First-principles data

r²SCAN run on Sc3Rh3SiS2 (space group P-62m) finished: volume = 15.1 Å3/atom
r²SCAN run on CaMo2O6 (space group Pnma), no spin finished: volume = 12.2 Å3/atom
r²SCAN+rVV10 run on RhTe4Zr (space group P-3m1) finished: volume = 27.4 Å3/atom
r²SCAN run on Y3ScSi3 (space group R3c) finished: volume = 23.1 Å3/atom
HSEsol run on LaNiSb (space group F-43m) finished: volume = 23.1 Å3/atom
r²SCAN+rVV10 run on AsC6Hg (space group P3) finished: volume = 12.9 Å3/atom
r²SCAN+rVV10 run on As2GePd (space group Cc) finished: volume = 19.1 Å3/atom
r²SCAN+U run on CaO4Ti2 (space group Pmmn) finished: volume = 12.5 Å3/atom; vs measured: CaO4Ti2 (Cmcm): volume = 10.87 Å³/atom (diffraction)
r²SCAN run on As2Ca3Pt (space group Pnma) finished: volume = 24.2 Å3/atom
r²SCAN run on AgNi4Zr (space group F-43m) finished: volume = 13.0 Å3/atom
r²SCAN+U+rVV10 run on Br3Cl3FeW (space group Cc) finished: volume = 26.6 Å3/atom
HSE run on FLi2O3P (space group Pnma) finished: volume = 11.0 Å3/atom
r²SCAN run on GdO6Sc3 (space group Ia-3) finished: volume = 12.8 Å3/atom
r²SCAN run on GeSi2N4 (space group Fd-3m) finished: volume = 8.8 Å3/atom
r²SCAN+rVV10 run on In2SnO5 (space group Pnma) finished: volume = 12.5 Å3/atom
r²SCAN+rVV10 run on AlSi2Bi (space group P1) finished: volume = 23.0 Å3/atom
r²SCAN run on GePt4 (space group I4/mmm) finished: volume = 16.1 Å3/atom
r²SCAN run on VNi6Al (space group Fm-3m) finished: volume = 10.9 Å3/atom
r²SCAN run on In2O4Zn3 (space group R-3m) finished: volume = 14.2 Å3/atom
r²SCAN+U run on O6TiW2 (space group Fdd2) finished: volume = 12.6 Å3/atom
r²SCAN+rVV10 run on K3Sb2Sm (space group Ibam) finished: volume = 42.2 Å3/atom
r²SCAN run on AlMn6Nb2Ti3 (space group P-3m1) finished: volume = 14.7 Å3/atom
r²SCAN run on AsFe32S23Se8 (space group Cm) finished: volume = 20.2 Å3/atom
r²SCAN+rVV10 run on Ni4AlPSe4 (space group P-3m1) finished: volume = 17.4 Å3/atom
r²SCAN run on Ge3Ti2 (space group Pmmn), without spin polarization finished: volume = 16.1 Å3/atom
r²SCAN+rVV10 run on O5SnTi2 (space group I4mm) finished: volume = 11.7 Å3/atom
r²SCAN run on Ag2IrGa (space group P4/nmm) finished: volume = 15.9 Å3/atom
r²SCAN+rVV10 run on FeN6Ta3 (space group C2/m) finished: volume = 12.2 Å3/atom
r²SCAN run on Cr2Si (space group Pnma) finished: volume = 13.1 Å3/atom
r²SCAN+rVV10 run on Cu2Se3 (space group Pnnm) finished: volume = 20.0 Å3/atom
r²SCAN run on Fe4Ga8Sc (space group I4/mmm) finished: volume = 14.4 Å3/atom
r²SCAN run on Mn2N5Ti3 (space group P4/mmm) finished: volume = 12.5 Å3/atom